{"formula": "MgZnSi2O6", "sg": "R3", "xc": "HSE06@PBE", "computed bandgap [eV]": 5.91}
{"formula": "Na2Zn2S3(010) surface", "sg": "P21/c", "case": "d_slab = 7.1 Å", "observed": "bulk Na2Zn2S3 (C2/c): band gap = 3.6 eV (powder, diffuse reflectance)", "xc": "SCAN", "computed bandgap [eV]": 2.94}
{"formula": "BaSeS3(001) surface", "sg": "P21/m", "case": "d_slab = 6.8 Å", "xc": "PBE+D3(BJ)", "computed bandgap [eV]": 1.24}
{"formula": "alpha-Ga2O3", "observed": "band gap = 5.1 eV (α, corundum)", "xc": "PBE", "computed bandgap [eV]": 2.41}
{"formula": "MgO", "case": "(110)-oriented film, approx. thickness 10 Å, Zn instead of the outermost Mg", "xc": "HSE06", "computed bandgap [eV]": 2.65}
{"formula": "GeSi2N4(010) surface", "sg": "P21/m", "case": "d_slab = 4.5 Å", "xc": "PBE0@PBE", "computed bandgap [eV]": 2.52}
{"formula": "C15 SrPd2", "xc": "r2SCAN+rVV10", "computed bandgap [eV]": 0.00}
{"formula": "Pb4S3Se(11-20) surface", "sg": "R-3m", "case": "d_slab = 10.7 Å", "xc": "r2SCAN", "computed bandgap [eV]": 0.43}
{"formula": "Pb2SSe", "sg": "R-3m", "case": "(11-20) surface, 8.5 Å film", "observed": "bulk PbS0.5Se0.5 (alloy, Fm-3m): band gap = 0.33 eV (300 K)", "xc": "revPBE", "computed bandgap [eV]": 1.23}
{"formula": "CuPt-ordered InAlP2", "sg": "R3m", "observed": "In0.5Al0.5P (zincblende random alloy, F-43m): smallest direct gap = 2.6 eV (film, low-temperature optical absorption)", "xc": "HSE06@PBE", "computed bandgap [eV]": 2.09}
{"formula": "ScGaN2", "sg": "P3m1", "xc": "HSE06", "computed bandgap [eV]": 3.48}
{"formula": "SrCdGeTe4", "case": "(100)-oriented film, thickness ≈ 13 Å, indices referred to the ordered cell, S substituted for the outermost Te", "xc": "HSE06@PBE", "computed bandgap [eV]": 1.34}
{"formula": "YSc5N6(100) surface", "sg": "C2/m", "case": "d_slab = 14.3 Å", "xc": "LDA", "computed bandgap [eV]": 0.00}
{"formula": "SnGeSSe", "sg": "P21/m", "case": "nanosheet, 2L", "xc": "LDA", "computed bandgap [eV]": 0.84}
{"formula": "ZrSSe", "sg": "C2/m", "case": "nanosheet, 1 monolayer", "observed": "ZrSSe (P-3m1): band gap = 1.46 eV (single crystal, n-type, approximate)", "xc": "PBE+D3(BJ)", "computed bandgap [eV]": 0.47}
{"formula": "CdZn2SSe2(010) surface", "sg": "Cm", "case": "d_slab = 4.1 Å", "xc": "HSE06@PBE", "computed bandgap [eV]": 3.23}